Calculated properties

| Formula | Symmetry | System | Method | Mean atomic volume [A^3/atom] | expt. |
|---|---|---|---|---|---|
| PtHfS$_4$ | P$\bar{3}$m1, no. 164 | - | optB88-vdW | 20.9 | - |
| AlGa$_2$N$_2$Sb | Cm, no. 8 | - | HISS+SOC | 14.8 | - |
| AgFeSr$_2$O$_6$ | R$\bar{3}$, no. 148 | - | MS-PBEl | 12.5 | - |
| Nb$_2$TiN | P4/nmm, no. 129 | - | TM | 14.0 | - |
| In$_2$Te$_2$BrI | Cm, no. 8 | - | PET-OMat-S+D3(BJ) (machine-learned potential) | 36.6 | - |
| As$_2$SeSBr$_2$ | Pm, no. 6 | - | LDA | 24.0 | - |
| MgCuO₂ | No. 67 | -1.5% uniaxial strain along [010] | PBEsol | 9.3 | - |
| Sn3Ge2S10 | P-3m1 | -2.4% biaxial strain in the (0001) plane | r²SCAN+rVV10 | 21.1 | - |
| Sn$_2$ZnMg$_3$O$_8$ | P$\bar{3}$m1, no. 164 | - | rigid-ion Morse (force field) | 12.3 | - |
| ordered ZnS$_{0.75}$Se$_{0.25}$ | P$\bar{4}$m2, no. 115 | at 16 GPa | r²SCAN+D4+SOC | 17.3 | - |
| GaCuBeTe$_3$ | Cm, no. 8 | - | mBEEF | 25.5 | - |
| Sn$_2$S$_2$SeTe | P3m1, no. 156 | - | r²SCAN+rVV10+SOC | 26.1 | - |
| CuRuO$_3$ | Pmmm, no. 47 | - | MACE-MPA-0 (machine-learned potential) | 11.4 | - |
| TaMg$_2$O$_3$ | P$\bar{3}$m1, no. 164 | - | MS1 | 9.7 | - |
| SnTiScN | P$\bar{6}$m2, no. 187 | - | SevenNet-0 (machine-learned potential) | 16.0 | - |
| zinc telluride | P4$_2$/mnm, no. 136 | - | PBEsol0 | 29.4 | ZnTe (F-43m): volume 28.22 Å³/atom (diffraction) |